DFT results

Q: What does r2SCAN meta-GGA give for TlICl6 (space group R-3m)?
A: The electron band mass is 0.61 m_0.

Task: estimate the r2SCAN meta-GGA result for wurtzite ZnSe (space group P63mc) (-3% uniaxial strain along [11-20]).
Answer: electron band mass 0.13 m_0
In the lab, unstrained ZnSe (zincblende, F-43m) shows an electron mass of 0.14 m_e (300 K).

Q: What does rVV10 give for C10CdMn2O10 (space group P-1) (remark: doubtful)?
A: The electron band mass is 3.82 m_0.

Q: What does DFT (PBEsol) give for NaFeAlH6 (space group P312) (-1.5% biaxial strain in the (0001) plane)?
A: The electron band mass is 1.06 m_0.

Task: estimate the DFT-LDA result for Li3VO4 (space group P2/c) (-2% uniaxial strain along [010]).
Answer: electron band mass 3.12 m_0

Task: estimate the PBEsol+D3(BJ) result for ZnB2O4 (zinc metaborate) (space group I4/m).
Answer: electron band mass 0.62 m_0

Task: estimate the r2SCAN meta-GGA result for nickel orthosilicate spinel (-1.5% strain applied along the [111] axis).
Answer: electron band mass 1.42 m_0

Task: estimate the AM05 result for ordered K2PtTe1.5Se0.5 (space group Cm) (+0.8% (100) biaxial strain) (remark: doubtful).
Answer: electron band mass 0.40 m_0

Q: What does HSE06 hybrid DFT give for AgHF2 (space group P63/mmc) (+0.8% biaxial strain in the (0001) plane)?
A: The electron band mass is 0.59 m_0.

Q: What does r2SCAN+rVV10 give for AgNCO (space group Cm)?
A: The electron band mass is 0.93 m_0.

Task: estimate the PBEsol+D3(BJ) result for CsICl6 (space group R-3) (-4.5% biaxial strain in the (0001) plane).
Answer: electron band mass 1.04 m_0

Q: What does r2SCAN meta-GGA give for Cs2CdSbH (space group P21/m) (lattice fixed to that of Cs2CdAsH) (remark: doubtful)?
A: The electron band mass is 0.57 m_0.

Q: What does r2SCAN meta-GGA give for ordered Mg0.5Hg0.25Cd0.25Se (space group P3m1)?
A: The electron band mass is 0.12 m_0.

Q: What does r2SCAN meta-GGA give for YScGaN3 (space group Imm2) (at 7.5 GPa)?
A: The electron band mass is 0.37 m_0.

Task: estimate the HSE06 hybrid DFT result for RaAs2O6 (space group P-31m) (+2.4% strain applied along the [1-100] axis).
Answer: electron band mass 0.40 m_0

Q: What does r2SCAN+rVV10 give for Ga2Se2S (space group Cm) (lattice fixed to that of Sb2Se2S) (remark: doubtful: a control may not isolate what it is meant to, or may not be quite as described)?
A: The electron band mass is 0.13 m_0.

Q: What does DFT (PBEsol) give for TiGe2O6 (space group P-31m) (lattice fixed to that of ZrGe2O6)?
A: The electron band mass is 1.33 m_0.

Task: estimate the HISS result for La3CuZrS7 (space group P63) (+1.2% (10-10) biaxial strain).
Answer: electron band mass 0.67 m_0

Q: What does TM give for PbCd4Se5 (space group Imm2)?
A: The electron band mass is 0.76 m_0.

Task: estimate the r2SCAN+D3(BJ) result for CaAu2GeS2Se2 (space group C2) (-1.2% (100) biaxial strain).
Answer: electron band mass 0.30 m_0

Q: What does r2SCAN meta-GGA give for BaAl2Mn2O8 (space group P-3)?
A: The electron band mass is 4.76 m_0.

Q: What does DFT (PBEsol) give for Ca2TaN3 (space group C2/m)?
A: The electron band mass is 0.32 m_0.

Task: estimate the HSE06+D3 result for C4Cl4S3 (space group P-1) (at 3 GPa).
Answer: electron band mass 1.07 m_0

Task: estimate the r2SCAN+D4 result for β-gallium(II) sulfide (+0.75% strain applied along the [11-20] axis).
Answer: electron band mass 0.48 m_0

Task: estimate the r2SCAN+D3(BJ) result for C10H15N3O8 (space group P1) (at 2 GPa) (remark: doubtful).
Answer: electron band mass 5.62 m_0

Q: What does MS1 give for BaSrSnS4 (space group P21/m)?
A: The electron band mass is 0.60 m_0.

Q: What does mBJ give for ordered InGa0.5Al0.5O3 (space group Cm) (-0.5% (010) biaxial strain)?
A: The electron band mass is 0.35 m_0.

Q: What does TASK give for Sb2Te3 (antimony telluride) (space group Fmm2) (remark: doubtful)?
A: The electron band mass is 0.14 m_0.

Task: estimate the SCAN result for zinc-blende cadmium selenide (+2.4% biaxial strain parallel to (110), zero out-of-plane strain).
Answer: electron band mass 0.08 m_0
In experiments on CdSe (F-43m), the electron mass is 0.119 m_e (film, doped, 10.5 nm, 4.2 K, cyclotron resonance).

Task: estimate the r2SCAN+D3(BJ) result for Cu2SO4 (copper(I) sulfate) (space group P2/c).
Answer: electron band mass 0.69 m_0

Task: estimate the r2SCAN meta-GGA result for CuAgSbO3 (space group Pc).
Answer: electron band mass 1.95 m_0

Q: What does r2SCAN+D3(BJ) give for C10H6S2 (space group P-1)?
A: The electron band mass is 1.47 m_0.